DFT results

NaBaTeF (P4/nmm) | G0W0 with the Bethe-Salpeter equation (from r2SCAN) | calculated optical band gap (G0W0-BSE): 4.06 eV | lowest direct exciton energy (G0W0+BSE): 4.06 eV | lowest singlet exciton binding energy based on G0W0 quasiparticle energies: 0.42 eV
YBS3 (Pna21, no. 33) | G0W0 with the Bethe-Salpeter equation (from r2SCAN) (remark: estimated for the indirect exciton, with the direct one at 3.27 eV) | calculated optical band gap (G0W0-BSE): 3.20 eV
NaBa2TcH6 (Fm-3m, no. 225) | G0W0 with the Bethe-Salpeter equation (from r2SCAN) (remark: estimated for the indirect exciton, with the direct one at 1.71 eV) | calculated optical band gap (G0W0-BSE): 1.44 eV
Nowotny–Juza lithium zinc nitride | G0W0 with the Wannier-Mott model (from r2SCAN) (remark: with the binding by the Wannier-Mott model) | calculated optical band gap (G0W0-BSE): 1.97 eV; vs experiment: band gap = 1.98 eV (photoacoustic spectroscopy)